Computed values

[DFT (r2SCAN)] CdSnAs2 (R-3m), neutral As-on-Sn antisite, 28-atom cell: average outward displacement of the defect's nearest neighbors = -0.091 Å, maximum displacement of a host atom from its unrelaxed position = 0.094 Å
[DFT-PBE] NbZrN2 (No. 187): unit-cell parameter a = 3.070 Å, c-axis lattice parameter = 5.571 Å
[SCAN] B3 aluminum phosphide, (110) face, 5.8 Å slab: ionization potential = 5.8 eV
[MS2] ordered PtTe0.25S0.25Se1.5 (No. 6) (remark: doubtful: it includes the strain energy of another functional's geometry): E_f = -0.3 eV atom⁻¹
[DFT-PBE] ordered Na0.75Li0.25Br0.5Cl0.5 (No. 35) (remark: doubtful): hole effective mass mh* harmonically averaged over directions = 2.998 m0
[DFT (r2SCAN)] ordered GeS0.5Se0.5, neutral selenium-site vacancy in a sheet, 32-site supercell (remark: doubtful): ionization potential = 4.7 eV
[SevenNet-l3i5 (machine-learned potential)] ordered In2Sn0.5Ge0.5SiO7 (No. 8): E_f = -1.9 eV atom⁻¹
[DFT-PBEsol] yttrium niobate (No. 13): E_f = -3.3 eV atom⁻¹
[DFT-PBE] Zr6P2O (No. 12), neutral phosphorus-site vacancy, 27-atom cell, chemical potentials of the pure elements (remark: doubtful: it includes the strain energy of another functional's geometry): E_f = 4.5 eV
[DFT (LDA)] bcc indium, (110) face, 13.4 Å slab (remark: doubtful: it includes the strain energy of another functional's geometry): surface formation energy = 0.5 J/m2 [experiment: In (phase not stated): mean surface energy 0.674 J/m² (high temperature, printed temperature unit doubtful)]
[r²SCAN+rVV10] Al2YLaO6 (No. 155), cadmium replacing aluminum, 1/8 substitution: net μ_spin per cell = 1 Bohr magnetons
[DFT (LDA)] Bi2SeTe2 (No. 160), 2D sheet, 3-layer-thick film (remark: doubtful): conduction band minimum below the vacuum level = 5.7 eV
[DFT-PBE] ordered W0.5Mo0.5O3 (No. 103), tantalum replacing molybdenum, 1/4 substitution: energy of substitution = -1.3 eV
[hybrid DFT (HSE06)] VTaO5 (No. 11), (010) face, 3.7 Å slab: ionization potential = 7.9 eV
[PBE+D3] theta-alumina (No. 12), neutral aluminum-site vacancy (6-fold site), 30-site supercell: computed largest spacing between adjacent energy levels near the Fermi level = 4.527 eV, computed gap between the highest occupied and lowest unoccupied levels = 0.000 eV [experiment: undoped Al2O3 (θ, C2/m): band gap 7.4 eV]
[DFT-PBE] InTi (No. 187), (11-20) face, 4.6 Å slab: ⟨dNN⟩ = 2.772 Å, separation of the film's two opposite outermost atomic planes = 3.257 Å, minimum atomic pair distance r_min = 2.514 Å
[hybrid DFT (HSE06)] CuBiSeO (No. 129), (100) face, 7.7 Å slab: computed electronic band gap = 1.3 eV [experiment: bulk CuBiSeO (tetragonal ZrCuSiAs type, P4/nmm): band gap 0.8 eV (powder, 300 K, UV-Vis diffuse reflectance)]
[PW91] ordered InP0.5Sb0.5 (No. 156) (remark: doubtful: it includes the strain energy of another functional's geometry): E_f = -0.1 eV atom⁻¹
[MACE-MPA-0+D3(BJ) (machine-learned potential)] Ga4TeSe3 (P3m1), Br substituting for Se (site 1 of 3), under +2.4% of biaxial strain in the (0001) plane, 1 in 12: energy of substitution = 0.0 eV
[r²SCAN+D4] chalcopyrite silver indium telluride, neutral tellurium antisite on the indium site, 32-site supercell (remark: doubtful): net μ_spin per cell = 0.252 Bohr magnetons, maximum local spin moment = 0.083 Bohr magnetons
[DFT-PBEsol] hcp Cu (P63/mmc), (0001) surface, 10.3 Å film: ⟨dNN⟩ = 2.517 Å, separation of the film's two opposite outermost atomic planes = 8.221 Å, minimum atomic pair distance r_min = 2.516 Å
[DFT-PBE] La4N3H3 (P2/m), (100) surface, 18.0 Å film: computed smallest direct gap = 1.515 eV
[DFT-PBE] ZnHg2S3 (No. 44): Debye temperature from elastic constants = 204.7 K
[DFT-PBE] CuZrSi2 (No. 129), (100) face, 3.7 Å slab: E_vac − EF = 4.6 eV